Calculated properties

- Zn8Te7Se (#111): r²SCAN+rVV10 volume 27.4 Å³/atom
- V2AlC MAX phase: DFT (r2SCAN) volume 11.9 Å³/atom
- ZnSn2As2 (R-3m): r²SCAN+rVV10 volume 22.6 Å³/atom
- CrTi2O5 (#2): r²SCAN+U volume 10.6 Å³/atom [measured: CrTi2O5 (C2/c): volume = 10.37 Å³/atom (diffraction)]
- Na2Ba3(CN2)4 (P21/c): r²SCAN+rVV10 volume 15.2 Å³/atom
- Sn4SbTe7 (#164): r²SCAN+rVV10 volume 32.1 Å³/atom
- VIrBe4 (#186): DFT (r2SCAN) volume 9.6 Å³/atom
- In4SbS8 (#8): DFT (PBEsol) volume 24.6 Å³/atom
- Mg3MnTe4 (#115): DFT (r2SCAN) volume 33.2 Å³/atom
- MnGe2Te4 (#166): DFT (r2SCAN) volume 28.0 Å³/atom
- FeCo3Al2 (P-3m1): revTPSS volume 11.2 Å³/atom
- Ag2MgSiSe4 (#121): DFT (r2SCAN) volume 25.2 Å³/atom